Formula, Space group, System, Method, Remark, Result, expt.
TaCrN2, P-6, -, SevenNet-0 (machine-learned potential), -, incompressibility 184 GPa, -
TaWMo2Se8, Pmm2, "neutral Mo monovacancy (site 1 of 2), 24-atom supercell, elemental reference states", PET-OMat-S (machine-learned potential), doubtful: it includes the strain energy of another functional's geometry, formation energy E_f 3.95 eV, -
ScNbSi2, Pmn21, -, DFT (r2SCAN), doubtful: it includes the strain energy of another functional's geometry, formation energy -0.78 eV atom⁻¹, -
MgGeO3, C2/m, "neutral O monovacancy (next to 3 Ge and 1 Mg), 30-atom supercell, elemental reference states", DFT (PBEsol), -, formation energy E_f 4.29 eV, -
MnP-type CoAs, -, -, DFT (PBE), -, formation energy -0.29 eV atom⁻¹, "formation enthalpy = -13.6 kcal/mol (CoP type, 298 K)"
Ga2AlBAs4(11-20) surface, P3m1, 9.6-Å-thick slab, hybrid DFT (HSE06), -, electron affinity χ 3.85 eV, -
BiSc3Se2TeS3, -, sheet, DFT (PBE), -, alloy formation energy referenced to the corresponding BiSc3Se2Te4 and BiSc3Se2S4 sheets -3.877 meV/atom, -
ordered Ga0.6Al0.4Sb, Cm, "Cd incorporated on the Ga sublattice (site 2 of 3), 1 of 9 replaced", DFT (PBEsol), -, unit-cell parameter a 7.546 angstrom; lattice parameter b 4.363 angstrom; c 17.86 angstrom; average nearest-neighbor distance at the 4-coordinate dopant site 2.749 angstrom; relative change in volume per atom 0.856 %, -
Sb2S3, C2/m, "atomically thin sheet, layer count 1", PBEsol+D3, -, calculated bandgap 1.29 eV, "bulk Sb2S3 (orthorhombic stibnite, Pnma): band gap = 1.7 eV (single crystal, optical absorption)"
zincblende Si0.5Ge0.5, F-43m, -, GFN1-xTB (tight binding), -, maximum phonon frequency at Γ (simulation cell) 332.2 1/cm, -
CdMnS2, Pmn21, -, SevenNet-l3i5 (machine-learned potential), -, modulus of rigidity (Hill average) 12.41 GPa; modulus of elasticity (Hill average) 34.75 GPa, -
2H-CuGaO2, -, -, MACE-MPA-0 (machine-learned potential), -, V/N 11.5 Å^3/atom, CuGaO2 (R-3m): volume = 11.32 Å³/atom (diffraction)
W6C5, C2/m, "(010) surface, 4.6 Å film", DFT (PBE), -, work function 4.87 eV, -
In4TeSeS2, R3m, "As incorporated on the Te sublattice, 1 of 4 replaced", PBE+D3(BJ), "doubtful: the moment doesn't fit the electron count, so bands are partly filled on this k-mesh", net magnetic moment of the simulation cell (spin only) 0.517 μB; maximum local spin moment 0.097 μB, -
NbW2MoS8, Pmm2, "neutral S-on-W antisite (site 1 of 2), 24-atom supercell, elemental reference states", PET-OMAD-S (machine-learned potential), doubtful: it includes the strain energy of another functional's geometry, formation energy E_f 4.93 eV, -
Ti3CN2, P-3m1, -, DFT (r2SCAN), -, unit-cell parameter a 3.020 angstrom; c 7.398 angstrom, -
NaBiS2(11-20) surface, R-3m, 4.1-Å-thick slab, DFT (r2SCAN), -, surface energy 0.30 J m-2, -
Al3PAsSb, P3m1, "neutral O interstitial, 24 atoms/cell", DFT (PBEsol), -, largest atomic shift in the host crystal 0.410 angstrom, -
MnFeTi2O6, R3, "neutral Fe interstitial, 40 atoms/cell", DFT (PBEsol), not the ground state, electronic density of states near the Fermi level (within about 0.4 eV) 0.386 states/eV per atom; spin polarization around the Fermi energy -71.06 %; net magnetic moment of the simulation cell (spin only) 38 μB; maximum local spin moment 3.717 μB, -
Ge5Si(100) surface, Imm2, 4.0 Å thick hydrogen-passivated film, PET-OMAD-S (machine-learned potential), -, surface energy γ relative to the bulk crystal and gas-phase H2 0.280 J m-2, -
TiWPd2Si4, P4/mmm, "neutral Ti-on-Pd antisite (next to 2 Pd, 8 Si and 4 W), 32 atoms/cell", DFT (PBEsol), -, electronic density of states near the Fermi level (within about 0.4 eV) 0.590 states/eV per atom, -
SnSe2(110) surface, I-42d, 13.4-Å-thick slab, HSE06@PBE, -, electron affinity χ 4.73 eV, SnSe2 (P-3m1): electron affinity = 5.18 eV (n-type)
ordered In0.2Ga0.8As(100) surface, Imm2, 6.2-Å-thick slab, WC, -, ionization potential (IP) 4.97 eV, -
Ru, -, "Co at a substitutional site, doped with 4.17% cobalt", DFT (PBE), doubtful, maximum local spin moment 0.286 μB, -
SnPS3, R-3, "sheet, 1 layer", r2SCAN+rVV10, -, CBM effective mass 0.78 m_0, -
LaScSb, I4/mmm, "neutral Sb-on-Sc antisite, 30-atom cell", DFT (PBEsol), -, electronic density of states near the Fermi level (within about 0.4 eV) 1.174 states/eV per atom, -
MgCd2Zn2Te5, R3m, "(11-20) surface, 8.9 Å film", DFT (PBEsol), -, electron affinity χ 3.63 eV, -
ordered InTe0.5Se0.5, R3m, "atomically thin sheet, 2-layer slab", PBE+D3, doubtful, electron affinity χ 4.39 eV, -
Cs2PtC2(11-20) surface, P-3m1, 8.6-Å-thick slab, HSE06@PBE, -, calculated min. direct gap 1.620 eV, -
ordered In0.5Al0.5N, P3m1, "neutral N interstitial, 36-atom supercell, elemental reference states", MACE-MPA-0+D3(BJ) (machine-learned potential), doubtful, formation energy E_f 2.03 eV, -
Ga3AlSb2As2, P-4m2, "Be incorporated on the Al sublattice, 1 of 4 replaced", DFT (PBEsol), -, unit-cell parameter a 4.146 angstrom; c 11.79 angstrom; average nearest-neighbor distance at the 4-coordinate dopant site 2.420 angstrom; relative change in volume per atom -1.991 %, -
TiIrSi2, P21/m, -, PET-MAD-S 1.6 (machine-learned potential), -, formation energy -0.64 eV atom⁻¹, -